DFT results

* Sc2YAl2N5 in #166: PET-MAD-S 1.6 (machine-learned potential) E_form -1.75 eV/atom
* NbSiAs in #129, at the lattice parameters of NbSiSb: optB88-vdW density of states within about 0.2 eV of the Fermi energy 0.288 states/eV per atom
* YZnAsO in #129, at the lattice parameters of LaZnAsO: r²SCAN calculated energy gap 1.43 eV; vs expt.: unstrained YZnAsO (P4/nmm): band gap = 1.9 eV (optical)
* NaBa2SbO in #123: HSE06 calculated minimum vertical band gap 0.413 eV
* CoSiSO2 in #26, under an applied pressure of 4 GPa: LDA magnetization M 0.21 μ_B/atom
* Lu5Co4Cu in #123: PET-OMat-S (machine-learned potential) B0 92 GPa
* Mg2AgGaS4 in #121: r2SCAN+rVV10+SOC E_form -1.19 eV/atom
* Se2I in #12: r2SCAN+D3(BJ) crystal density 5.001 g/cc, average nearest-neighbor distance ⟨dNN⟩ 2.618 Å, cell parameter a 14.08 Å, lattice parameter b 3.798 Å, cell parameter along the c axis 7.707 Å, conventional-cell β 113.3 degrees
* Sc2InN3 in #164, +1% strain along the [0001] axis, no transverse cell relaxation: G0W0+BSE real part of the complex refractive index at 589 nm with excitonic effects 3.136
* V2AlC MAX phase, (10-10)-plane biaxial strain: -1%: PBEsol electron-phonon mass enhancement parameter λ 0.255, electronic mean free path at T = 300 K 8.528 nm
* MgSc2GeO6 in #164, (0001)-plane biaxial strain: -0.8%: HSE06 calculated minimum vertical band gap 1.030 eV
* Al3PAs2 in I-4m2: WC (remark: doubtful) average electron effective mass 0.32 m0
* RuPt2Ag in #123: LAK E_form -0.01 eV/atom
* La2Pd2SiAs in P-6m2: r²SCAN density of states within about 0.2 eV of the Fermi energy 0.489 states/eV per atom, direction-averaged Drude plasma frequency 3.118 eV, ωp (basal plane) 3.784 eV, Drude plasma frequency for light polarized along c 0.733 eV, orientationally averaged ρλ figure of merit 27.85 10⁻¹⁶ Ω m², ab-plane ρ × λ 18.92 10⁻¹⁶ Ω m²
* elpasolite Cs2KScCl6 in Fm-3m: r²SCAN atomic volume 32.5 Å³ per atom
* Rb2MgI3Cl in #71: SevenNet-l3i5 (machine-learned potential) E_form -1.55 eV/atom
* Cd2SnPbGe2P2As2 in #1, (100)-plane biaxial strain: -1.6%: HSE06 atomic volume 24.0 Å³ per atom
* Y3PBi2 in P-3m1: LDA density of states within about 0.2 eV of the Fermi energy 0.211 states/eV per atom
* Al3GaN2AsSb in #25: r²SCAN atomic volume 18.0 Å³ per atom
* BSH in P21/m: HSE06+D3 (remark: without LO-TO splitting) top zone-centre optical mode 2657 1/cm
* MgSnTe2 in #166: rSCAN density of states within about 0.2 eV of the Fermi energy 0.016 states/eV per atom
* TaPd6Sn in P4/mmm: PBEsol elastic stiffness constant C33 275.2 GPa, elastic stiffness constant C44 87.70 GPa, Poisson's ratio (Hill) 0.322, polycrystalline longitudinal sound velocity 4.927 km s⁻¹, transverse elastic wave velocity in the polycrystal 2.526 km s⁻¹, θD from the mean sound velocity 339.0 K
* Ti4Co3Cu in #47: PBEsol B0 175 GPa
* Ag2O in #225: PBEsol lowest zone-center optical phonon frequency (negative if imaginary) -156.6 1/cm
* LaCu2Sn3 in #191: HSEsol (remark: doubtful) density of states within about 0.2 eV of the Fermi energy 0.362 states/eV per atom
* La3Y3Zn3AlTl2 in #44: r2SCAN+SOC E_form -0.43 eV/atom
* ordered PbS0.75Se0.25 in #139: LDA average electron effective mass 0.14 m0
* Ti4AlSnC2 in #187: HSE06 (remark: doubtful: it includes the strain energy of another functional's geometry) E_form -0.84 eV/atom
* InPbI2Br in #8: r²SCAN atomic volume 41.9 Å³ per atom
* GaGe5 in #164: PET-MAD-S 1.6 (machine-learned potential) (remark: doubtful: it relaxed to a cell whose proportions differ from the given one's by over 8%) E_form 0.51 eV/atom
* ZrMoSi6 in #123, at the lattice parameters of ZrMoAl6: r2SCAN+rVV10 calculated energy gap 0.00 eV
* BaAu2Si2 in #139: r²SCAN crystal density 9.167 g/cc, average nearest-neighbor distance ⟨dNN⟩ 2.729 Å, cell parameter a 4.559 Å, cell parameter along the c axis 10.24 Å, mean distance between the barium site and the 16 closest atoms 3.440 Å